First-principles data

We ran r2SCAN meta-GGA on tetragonal ordered Rb$_{0.5}$Li$_{0.5}$Au [P4/mmm] (P = 8 GPa) and found that its N(E) within ~0.2 eV of E$_{F}$ is 0.207 states/eV per atom.
When trigonal RuRhCo$_{2}$ [P3m1] is calculated with SevenNet-l3i5 (machine-learned potential), the volume is 12.7 A^3/atom.
We ran PET-MAD-S 1.6 (machine-learned potential) on tetragonal YInN$_{2}$ [P4/nmm] and found that its lowest optical-branch frequency at the BZ center (negative for an imaginary mode) is 95.89 cm⁻¹.
When IrNi5Cu2Al8 [Cmmm] (+2.4% uniaxial strain along [100], other dimensions held) is calculated with DFT (PBEsol), the N(E) within ~0.4 eV of E$_{F}$ is 0.369 states/eV per atom, the strain energy per atom is 3.962 meV/atom and the uniaxial stress σ (positive in tension) is 4.271 GPa.
We ran PET-OMAD-S (machine-learned potential) on trigonal ordered Si$_{0.5}$Ge$_{0.5}$ [P3m1] ((0001) biaxial strain, ε = +0.75%) and found that its lowest optical-branch frequency at the BZ center (negative for an imaginary mode) is 67.67 cm⁻¹.
When Nb2Mo2Se5Te3 [Pm] (-1.6% uniaxial strain along [001]) is calculated with r2SCAN+rVV10, the N(E) within ~0.4 eV of E$_{F}$ is 0.373 states/eV per atom, the strain energy per atom is 1.089 meV/atom and the uniaxial stress σ (positive in tension) is -0.800 GPa.
We ran DFT (PBEsol) on monoclinic Cd$_{3}$MgSn$_{2}$O$_{8}$ [Pm] ((100) biaxial strain, ε = +1%) and found that its calculated minimum direct energy gap is 0.893 eV.
We ran DFT (PBE) on a nanosheet of TiSe$_{2}$ (remark: doubtful) and found that its N(E) within ~0.2 eV of E$_{F}$ is 0.242 states/eV per atom.
We ran GFN1-xTB (tight binding) on Nb and found that its Voigt–Reuss–Hill shear modulus is 36.04 GPa, its Hill-averaged Young's modulus is 96.42 GPa, its elastic stiffness constant C$_{11}$ is 140.9 GPa, its elastic stiffness constant C$_{12}$ is 78.17 GPa, its elastic stiffness constant C$_{44}$ is 39.54 GPa and its VRH Poisson's ratio is 0.338. In experiments on it, the shear modulus is 37.5 GPa (bcc, polycrystal, 298 K), the Young's modulus is 104.9 GPa (bcc, polycrystal, 298 K), the C11 is 246.5 GPa (bcc), the C12 is 139 GPa (bcc, single crystal), the C44 is 28.7 GPa (bcc, single crystal, adiabatic) and the Poisson's ratio is 0.39 (bcc).
We ran rev-vdW-DF2 on trigonal ZrMoSeSTe$_{2}$ [P3m1] and found that its ΔE$_{f}$ is -0.72 eV atom⁻¹.
We ran DFT (PBEsol) on monoclinic ordered In$_{0.5}$Ga$_{0.5}$N [Cm] ([010] axis strained uniaxially by -1%) and found that its calculated bandgap is 0.26 eV. In the lab, In0.5Ga0.5N (alloy, wurtzite, P63mc) shows a band gap of 1.75 eV (film, 295 K, optical absorption).
When monoclinic NbWMoS$_{6}$ [Cm] ((100) biaxial strain, ε = +1%) is calculated with optB88-vdW, the N(E) within ~0.2 eV of E$_{F}$ is 0.339 states/eV per atom, the strain energy per atom is 1.356 meV/atom and the average in-plane normal stress (+ tensile, − compressive) is 1.149 GPa.